{"compound": "Zr5W", "space_group": "#12", "method": "PET-MAD-S 1.6 (machine-learned potential)", "remark": "without LO-TO splitting", "top zone-centre optical mode [1/cm]": 198}
{"compound": "Ta2WIr", "space_group": "#225", "method": "PBEsol", "remark": "without LO-TO splitting", "top zone-centre optical mode [1/cm]": 185}
{"compound": "BeHgS2", "space_group": "#115", "method": "PBEsol", "remark": "without LO-TO splitting", "top zone-centre optical mode [1/cm]": 532}
{"compound": "carbon dioxide (CO2)", "space_group": "#5", "system": "under biaxial strain of -2% in the (001) plane", "expt.": "CO2 (alpha-CO2 (cubic), Pa-3): highest zone-centre phonon = 2344 cm⁻¹ (film, 65 K, infrared transmission spectroscopy)", "method": "r2SCAN", "remark": "without LO-TO splitting", "top zone-centre optical mode [1/cm]": 1343}
{"compound": "Hf2Se3Te", "space_group": "#8", "system": "at p = 2 GPa", "method": "rVV10", "remark": "without LO-TO splitting", "top zone-centre optical mode [1/cm]": 206}
{"compound": "AlHfTaO6", "space_group": "P42nm", "system": "on the lattice of ScHfTaO6", "method": "PBEsol", "remark": "without LO-TO splitting", "top zone-centre optical mode [1/cm]": 750}
{"compound": "Sc2NbZn", "space_group": "#123", "system": "under biaxial strain of -3.6% in the (100) plane", "method": "HSE06", "remark": "without LO-TO splitting", "top zone-centre optical mode [1/cm]": 247}
{"compound": "CsRb2P", "space_group": "#225", "method": "r2SCAN", "remark": "without LO-TO splitting", "top zone-centre optical mode [1/cm]": 109}
{"compound": "ZrRuCoAl", "space_group": "#216", "method": "vdW-DF2", "remark": "without LO-TO splitting", "top zone-centre optical mode [1/cm]": 258}
{"compound": "Y3LuB4", "space_group": "#8", "system": "under biaxial strain of -0.8% in the (001) plane", "method": "MACE-MPA-0 (machine-learned potential)", "remark": "without LO-TO splitting", "top zone-centre optical mode [1/cm]": 923}
{"compound": "Ti2InSi", "space_group": "#123", "method": "PET-OMat-S (machine-learned potential)", "remark": "without LO-TO splitting", "top zone-centre optical mode [1/cm]": 355}
{"compound": "ZrSeTe", "space_group": "#164", "method": "rVV10", "remark": "without LO-TO splitting", "top zone-centre optical mode [1/cm]": 232}
{"compound": "TaNbCo6Al4", "space_group": "#139", "system": "under biaxial strain of -2.25% in the (001) plane", "method": "HSE06", "remark": "without LO-TO splitting", "top zone-centre optical mode [1/cm]": 446}
{"compound": "potassium tellurate(VI) (K2TeO4)", "space_group": "#121", "method": "LDA", "remark": "without LO-TO splitting", "top zone-centre optical mode [1/cm]": 789}
{"compound": "InSnSb", "space_group": "#216", "method": "HISS+SOC", "remark": "without LO-TO splitting", "top zone-centre optical mode [1/cm]": 101}
{"compound": "Sr4OSe3", "space_group": "#47", "method": "r2SCAN+D3(BJ)", "remark": "without LO-TO splitting", "top zone-centre optical mode [1/cm]": 247}
{"compound": "Cd2SrAs2", "space_group": "#164", "method": "SOGGA", "remark": "without LO-TO splitting", "top zone-centre optical mode [1/cm]": 172}
{"compound": "orthorhombic calcium metagermanate perovskite", "method": "r2SCAN+D3(BJ)", "remark": "without LO-TO splitting", "top zone-centre optical mode [1/cm]": 807}
{"compound": "Al5P2AsBi2", "space_group": "#119", "method": "PBEsol", "remark": "without LO-TO splitting", "top zone-centre optical mode [1/cm]": 402}
{"compound": "RbAgSeTe2", "space_group": "C2/c", "method": "MACE-MPA-0 (machine-learned potential)", "remark": "without LO-TO splitting", "top zone-centre optical mode [1/cm]": 162}
{"compound": "WAl5", "space_group": "#155", "system": "+3.6% strain along [1-100], no Poisson relaxation", "method": "r2SCAN", "remark": "without LO-TO splitting", "top zone-centre optical mode [1/cm]": 401}
{"compound": "tritin tetraoxide (Sn3O4)", "space_group": "#14", "expt.": "Sn3O4 (monoclinic, P21/c): highest zone-centre phonon = 700 cm⁻¹ (film, 295 K, Raman)", "method": "rVV10", "remark": "without LO-TO splitting", "top zone-centre optical mode [1/cm]": 654}
{"compound": "In4GaAsP4", "space_group": "R3m", "method": "r2SCAN", "remark": "without LO-TO splitting", "top zone-centre optical mode [1/cm]": 359}
{"compound": "Ba2MgO2I2", "space_group": "#139", "method": "PBEsol", "remark": "without LO-TO splitting", "top zone-centre optical mode [1/cm]": 387}